intermetallic Co3Pd3In2Sn2 (Pmm2, no. 25); revPBE; density of states within about 0.2 eV of the Fermi energy: 0.866 states/eV per atom; spin polarization around the Fermi energy: -36.91 %; largest local spin magnetic moment μ_spin: 1.262 μ_B
β-tridymite silica (P63/mmc, no. 194), +4.5% [1-100]/[11-20] shear strain; DFT-PBEsol; avg. NN distance r_NN: 1.608 Å; minimum first-shell coordination distance d_min of O: 1.605 Å; maximum first-shell O–neighbour separation r_max: 1.616 Å
LiC (lithium carbide) (Immm, no. 71); DFT-PBE; maximum first-shell Li–neighbour separation r_max: 2.567 Å
Lu2MnPtO6 (lutetium manganese platinum oxide) (P21/c, no. 14); PBE+U; unit cell dimension a: 5.310 Å; lattice constant b: 5.670 Å; c: 9.456 Å; ∠(a, c) of the conventional cell: 123.9 degrees
Ni2H (nickel hydride) (R-3m, no. 166), spins antiparallel between neighbouring (11-20) planes; DFT-PBE; largest local spin magnetic moment μ_spin: 0.000 μ_B; E − E(FM start): 2.36 meV per Ni atom
VTiCN (P4/mmm); GFN1-xTB (tight binding); Hill-averaged shear modulus G_H: 113.9 GPa; Young's modulus (Voigt–Reuss–Hill average): 294.3 GPa; C11: 374.9 GPa; C12: 200.3 GPa; C13: 136.0 GPa; C33: 429.1 GPa
Mg2SSe (R-3m, no. 166), +2.4% isotropic strain within the (11-20) plane; HSE06@PBE; calculated energy gap: 2.67 eV
MoVS4 (molybdenum vanadium sulfide) (P-3m1, no. 164), +1% strain applied along the [1-100] axis; LAK; density of states within about 0.4 eV of the Fermi energy: 0.129 states/eV per atom; spin polarization around the Fermi energy: -35.88 %; largest local spin magnetic moment μ_spin: 0.985 μ_B
AsSiSr (R3, no. 146); PET-OMAD-S (machine-learned potential) (remark: without LO-TO splitting); highest Γ-point phonon frequency: 393 1/cm
Zr5Al2C3 (R-3m), -1.5% uniaxial strain along [11-20]; PET-OMAD-S (machine-learned potential); total energy per atom referenced to zero strain: 2.551 meV/atom; axial stress under uniaxial loading (tensile positive): -3.370 GPa
chalcopyrite cadmium tin arsenide; SevenNet-l3i5 (machine-learned potential); C44: 19.71 GPa; Hill-averaged Poisson ratio: 0.348; polycrystalline longitudinal sound velocity: 3.602 km/s; transverse wave speed c_T in a polycrystalline solid: 1.740 km/s; Debye temperature (elastic): 188.5 K; vs measured: transverse speed of sound 2.06 km/s, Debye temperature 223 K (from elastic constants)
Mg3S2Se (Cm, no. 8); DFT-PBEsol; formation enthalpy: -1.35 eV per atom
W5Ge3 (tungsten germanide) (P63/mcm, no. 193), +2.25% isotropic strain within the (0001) plane; DFT-r2SCAN; density of states within about 0.4 eV of the Fermi energy: 0.689 states/eV per atom
cubic lead titanate; MS2; atomic volume: 12.2 A^3/atom; vs measured: PbTiO3 (P4mm): volume 12.68 Å³/atom (298 K, diffraction)
KLaSTe (R3m, no. 160); DFT (LDA); electron effective mass: 0.57 m₀
CsCuVN2 (P-4m2); DFT (LDA) (remark: doubtful: it includes the strain energy of another functional's geometry); formation enthalpy: -0.49 eV per atom
Ti3Nb3Al2C4 (P-3m1), +1% biaxial strain in the (0001) plane; DFT-PBE; density of states within about 0.4 eV of the Fermi energy: 0.321 states/eV per atom
beta-tin nitride (P63/m, no. 176); HSE06@PBE; calculated energy gap: 1.30 eV; vs measured: Sn3N4 (γ, spinel, Fd-3m): band gap 1.6 eV (direct, approximate)
In2GaPAs2 (Cm), +0.5% uniaxial strain along [001]; DFT-PBEsol; total energy per atom referenced to zero strain: 0.162 meV/atom; axial stress under uniaxial loading (tensile positive): 0.440 GPa
monoclinic cobalt diarsenide, +3% [010]/[001] shear strain; DFT-PBEsol; total energy per atom referenced to zero strain: 5.271 meV/atom; shear stress τ: 3.739 GPa
wurtzite aluminum antimonide, -1% isotropic strain within the (10-10) plane; DFT-PBEsol; total energy per atom referenced to zero strain: 2.197 meV/atom; mean biaxial stress (tension positive): -1.107 GPa
cadmium chloride (P42/nmc, no. 137); PBE0; calculated energy gap: 4.84 eV; vs measured: CdCl2 (R-3m): band gap 6.4 eV (single crystal, near-normal-incidence reflectance)
Li7Pb2 (Cmmm), +0.75% uniaxial strain along [100]; vdW-DF-C09; density of states within about 0.4 eV of the Fermi energy: 0.199 states/eV per atom
yttrium nitride (P63/mmc, no. 194), initially NiAs-type; PET-MAD-S 1.6 (machine-learned potential); incompressibility: 147 GPa
BaBiNaO6Zr (P4/nmm, no. 129), -1.5% strain applied along the [110] axis; MACE-MPA-0 (machine-learned potential); atomic volume: 15.0 A^3/atom
Hf5CN4 (R-3m); SevenNet-0 (machine-learned potential); wavenumber of the lowest-lying optical phonon at the Brillouin zone centre (negative if imaginary): 61.19 1/cm
CoS3Sb (P4mm, no. 99); DFT (LDA); density of states within about 0.2 eV of the Fermi energy: 0.779 states/eV per atom
LiRh2Si2 (lithium rhodium silicide) (P4/mbm, no. 127); DFT-r2SCAN; density of states within about 0.2 eV of the Fermi energy: 0.213 states/eV per atom
SnSc2Se4 (I-4m2); DFT-r2SCAN; mass density: 4.905 g/cm³; avg. NN distance r_NN: 2.685 Å; unit cell dimension a: 5.629 Å; c: 11.21 Å; Sc-site bond length averaged over the 6 nearest neighbours: 2.766 Å
ScInN2 (scandium indium nitride) (C2/m, no. 12), +1.5% isotropic strain within the (001) plane; DFT-r2SCAN; unit cell dimension a: 17.07 Å; lattice constant b: 3.295 Å; c: 5.578 Å; mass density: 6.331 g/cm³; avg. NN distance r_NN: 2.272 Å; minimum first-shell coordination distance d_min of In: 2.275 Å
CdMg3O4 (Pm); DFT-PBE; calculated lowest direct band-gap energy E_dir: 1.760 eV
Zn2Cd3Sn3O8 (P4mm), at 2 GPa; PBE+D3(BJ); unit cell dimension a: 3.973 Å; c: 14.96 Å; mass density: 6.696 g/cm³; avg. NN distance r_NN: 2.156 Å; minimum first-shell coordination distance d_min of Sn: 2.207 Å; maximum first-shell Sn–neighbour separation r_max: 2.322 Å